Calculated properties

* TiMoMn4 (F-43m, #216), ε_biax = +0.8% in the (001) plane: DFT-PBEsol volume per atom 12.2 Å³ per atom
* Fe2Pd6Au (Fmmm), spins ferromagnetic: DFT (LDA) magnetization M 0.88 μB/atom
* SrSnSe2 (Pmc2_1, #26): DFT (r2SCAN) polycrystalline longitudinal elastic wave velocity v_l 3.413 km/s, shear sound speed (polycrystalline) 1.878 km/s, Debye temperature (elastic) 200.1 K
* NiAs-type magnesium sulfide: DFT (LDA) (remark: doubtful: it includes the strain energy of another functional's geometry) E − E(P63mc) -56.57 meV per atom
* C22H32S4 (P-1, #2): r²SCAN+D3(BJ)-ATM volume per atom 8.9 Å³ per atom [experiment: volume = 9.39 Å³/atom (293 K, diffraction)]
* Sb4SSeTe4, 2D form, uniaxial ε = -2% along the shortest lattice translation: HSE06@PBE computed E_g 1.15 eV
* CO2 phase III (Cmce), at 6 GPa: mTASK computed E_g 8.54 eV
* V2Ir (I4/mmm): DFT-PBEsol lowest zone-center optical phonon frequency (negative if imaginary) 184.8 cm⁻¹
* Ta5Rh (Cmmm, #65): DFT (r2SCAN) formation enthalpy -0.21 eV/atom
* Ag2CuPS4 (Aem2): hybrid DFT (HSE06) energy relative to the I-4 ordering 0.659 meV per atom
* Nb4Mn3Fe (Pmmm, #47), ε_biax = -0.8% in the (010) plane: DFT (r2SCAN) magnetization M 0.15 μB/atom
* Nb2MoWSe8 (Pm), -2% biaxial strain in the (001) plane: r²SCAN+D3(BJ) lattice strain perpendicular to the (001) planes 0.970 %
* Eu2Rh2Al8SiGe3 (I4mm, #107): DFT-PBEsol volume per atom 18.0 Å³ per atom
* Rh4As4Te3Se (R3, #146): DFT-PBEsol formation enthalpy -0.54 eV/atom
* Nb4VRh5 (P4/mmm, #123): PET-OMat-S (machine-learned potential) (remark: without LO-TO splitting) highest phonon wavenumber at q = 0 (without LO–TO splitting) 254 cm⁻¹
* HfZrN2 (P-6m2, #187), initialized in the P3m1 phase: DFT (r2SCAN) formation enthalpy -1.96 eV/atom
* Y2TeS (R3m, #160): PET-MAD-S 1.6 (machine-learned potential) volume per atom 25.1 Å³ per atom
* Cr2TiW2N5 (P3m1, #156), P3m1 chemical order, 5% hetero-pairs: PET-OMat-S (machine-learned potential) bulk elastic modulus 229 GPa
* Nb3W3Mo2 (Cmm2, #35), [100] axis strained uniaxially by +1%: DFT (r2SCAN) volume per atom 16.6 Å³ per atom
* AuPbSb (F-43m, #216), keeping the AuSnSb lattice: OFR2 N(E) within ~0.2 eV of E_F 0.272 states/eV per atom, mean magnitude of the group velocity on the Fermi surface 7.080 10⁵ m/s
* CuSiSbS (R3m, #160): DFT (r2SCAN) volume per atom 21.9 Å³ per atom
* Zn2PN3 (Cmc21), -1.2% uniaxial strain along [100]: hybrid DFT (HSE06) maximum distance from P to its first-shell neighbors 1.713 angstrom, average lateral strain 0.297 %
* CoPtNi2Si4 (I4mm, #107), ε_biax = -2.4% in the (001) plane: hybrid DFT (HSE06) volume per atom 11.6 Å³ per atom
* Nb3SnC (Cmcm, #63): DFT (LDA) computed E_g 0.00 eV
* Al2GeSe (I-42d, #122), ε_biax = -0.8% in the (001) plane: DFT-PBEsol harmonic mean of the directional hole effective masses 0.490 m_e, E(ε) − E(0) 0.926 meV per atom, mean in-plane stress σ_∥ (positive = tensile) -0.734 GPa
* FeCo5Ga2 (I4/mmm), +2% uniaxial strain along [100]: DFT (LDA) magnetization M 1.09 μB/atom
* NaAlSi (P4/nmm, #129): DFT (r2SCAN) formation enthalpy -0.15 eV/atom
* PbGe3Te4 (R3m, #160), at a pressure of 1 GPa: BEEF-vdW volume per atom 31.6 Å³ per atom
* ScIrCoGe (F-43m, #216): DFT (r2SCAN) N(E) within ~0.2 eV of E_F 0.295 states/eV per atom, mean magnitude of the group velocity on the Fermi surface 5.241 10⁵ m/s, degree of spin polarisation around E_F 79.46 %, highest spin magnetic moment among all atomic sites 1.309 μ_B
* Sn4TeS7 (P3m1, #156), (0001) in-plane biaxial strain of +3%, no out-of-plane cell relaxation: rVV10 lowest zone-center optical phonon frequency (negative if imaginary) 59.45 cm⁻¹
* YSc2SiC (P4/mmm, #123): DFT (r2SCAN) volume per atom 18.9 Å³ per atom
* Mg2CdZn2Se5 (I-4m2, #119): hybrid DFT (HSE06) computed E_g 2.57 eV